Simulation summary

With r²SCAN, we obtain for Ti3TaIn2 [P-3m1] a resistivity times mean free path, ρλ (along c) of 22.94 10⁻¹⁶ Ω m². With HISS, we obtain for Fr5CuO2Te [P4/mmm] (-2% (110) biaxial strain) a calculated band gap of 2.0 eV. Calculations on 4H-germanium (-0.8% [11-20] uniaxial strain) with r²SCAN+D3(BJ) yield a volume of 22 Å³ per atom. Measurements on unstrained Ge (Fd-3m) find a volume of 22.64 Å³/atom (298 K, diffraction). With HSE06+D3, we obtain for H6O2ICl [R3m] (under biaxial strain of -3% in the (0001) plane, other dimensions fixed) a mean distance to the nearest neighbour of 1.227 Å, a shortest distance from I to its first shell of neighbours of 2.252 Å and a longest distance from I to its first shell of neighbours of 2.252 Å. With rVV10, we obtain for ZrTaSnSe6 [P3m1] a density of states within about 0.2 eV of the Fermi level of 0.323 states/eV per atom, a shear modulus (Hill average) of 21.43 GPa, a Young's modulus (Hill average) of 53.93 GPa, an elastic constant C11 of 107.0 GPa, an elastic constant C12 of 27.61 GPa and an elastic constant C13 of 13.88 GPa. Calculations on zinc-blende MgSe [F-43m] (+3% biaxial strain in the (110) plane, other dimensions held) with r²SCAN yield an energy relative to the unstrained cell of 16.01 meV/atom and a mean in-plane stress, positive in tension of 3.114 GPa. With rev-vdW-DF2, we obtain for tellurium disulfide (TeS2) [C2] (at 1 GPa) a calculated band gap of 0.8 eV. Calculations on B2 iron monosilicide with PET-OMAD-S (machine-learned potential) yield a shear modulus (Hill average) of 125.2 GPa, a Young's modulus (Hill average) of 319.9 GPa, an elastic constant C11 of 383.3 GPa, an elastic constant C12 of 168.3 GPa, an elastic constant C44 of 138.6 GPa and a Poisson's ratio (Hill average) of 0.278. Experimentally, FeSi (P213) has a shear modulus of 116.5 GPa (ultrasonic interferometry with synchrotron X-rays) and a Young's modulus of 310 GPa. With PBEsol+DMFT, we obtain for Fe9SnSi2 [Immm] a largest lasting moment of a d shell in the paramagnet of 2.325 μB and a largest instantaneous moment of a d shell of 2.591 μB. With r²SCAN+SOC, we obtain for Ag5Y [P4/mmm] a volume of 19 Å³ per atom. Calculations on Ba4AgZn [P4/mmm] with HSE yield a density of states within about 0.2 eV of the Fermi level of 1.014 states/eV per atom, a shear modulus (Hill average) of 9.82 GPa, a Young's modulus (Hill average) of 24.11 GPa, an elastic constant C11 of 33.96 GPa, an elastic constant C12 of 5.33 GPa and an elastic constant C13 of 6.74 GPa. With HSE, we obtain for BaZnCuSi [R3m] a density of states within about 0.2 eV of the Fermi level of 0.555 states/eV per atom and a mean Fermi velocity of 4.586 10⁵ m/s. With MACE-MPA-0 (machine-learned potential), we obtain for V3MoSi2 [Fmm2] (remark: without LO-TO splitting) a highest zone-center phonon frequency of 322 cm⁻¹. Calculations on ZrTi2InC [P4/mmm] with rev-vdW-DF2 yield a calculated band gap of 0.0 eV. Calculations on CaLaIrRuSn2 [Pmm2] with PBEsol+DMFT yield a largest lasting moment of a d shell in the paramagnet of 0.067 μB, a largest instantaneous moment of a d shell of 1.450 μB and a mass enhancement of the quasiparticles of 1.040. With r²SCAN, we obtain for CaRuO4 [I4_1/a] (remark: without LO-TO splitting) a highest zone-center phonon frequency of 835 cm⁻¹. With AM05, we obtain for TaIr [P4/mmm] (remark: without LO-TO splitting) a highest zone-center phonon frequency of 181 cm⁻¹. Calculations on chalcopyrite CuBSe2 [I-42d] (-1.5% [110] uniaxial strain) with r²SCAN yield a static dielectric constant of 10. Calculations on ZnSc2Zr [P4/mmm] with r²SCAN yield a formation energy of -0.2 eV per atom. With GGA-PBEsol, we obtain for Ba2CaO3 [C2/c] (+3.6% shear strain between [001] and [010]) (remark: without LO-TO splitting) a highest zone-center phonon frequency of 551 cm⁻¹. Calculations on hafnium digermanide (HfGe2) [Cmcm] (+2% [001] uniaxial strain) with MACE-MPA-0 (machine-learned potential) yield an energy relative to the unstrained cell of 3.642 meV/atom and a uniaxial stress, positive in tension of 3.254 GPa. Calculations on B2AsBi [P-4m2] with HSE yield a calculated band gap of 0.9 eV. Calculations on LaScPt2Zn [I-4m2] (+1.5% (001) biaxial strain) with r²SCAN yield a strain normal to the (001) plane of -1.611 %. Calculations on NiAg7 [Fm-3m] with LAK yield a volume of 18 Å³ per atom. With BLYP, we obtain for ZrAgAl [P-6m2] (-0.75% uniaxial strain along [0001]) a volume of 20 Å³ per atom. With SCAN, we obtain for PtPd2 [P-3m1] a calculated band gap of 0.0 eV. With GGA-PBEsol, we obtain for Sc3NiCu2 [P4/mmm] (constrained to the Sc3NiZn2 lattice) a resistivity times mean free path, ρλ (along c) of 11.31 10⁻¹⁶ Ω m². Calculations on TaPt [P4/nmm] (under biaxial strain of +3% in the (100) plane, other dimensions fixed) with PET-OMat-S (machine-learned potential) yield an energy relative to the unstrained cell of 40.92 meV/atom and a mean in-plane stress, positive in tension of 12.03 GPa. With TM, we obtain for ordered BaS0.25Se0.75 [P4/mmm] (remark: doubtful) a mean electron effective mass of 0.42 electron masses. With DFT-LDA, we obtain for Cs2YbCl4 [I4/mmm] (-0.75% (001) biaxial strain) a lowest optical phonon at the zone centre (negative if imaginary) of 42.90 cm⁻¹. Calculations on CaIn2Ge2 [P-3m1] with GGA-PBEsol yield a resistivity at 300 K of 40 μΩ cm. Calculations on VH4O2Br2 [C2/m] with RS-DDH (remark: not the ground state) yield a net magnetic moment of 0.3 μB per atom.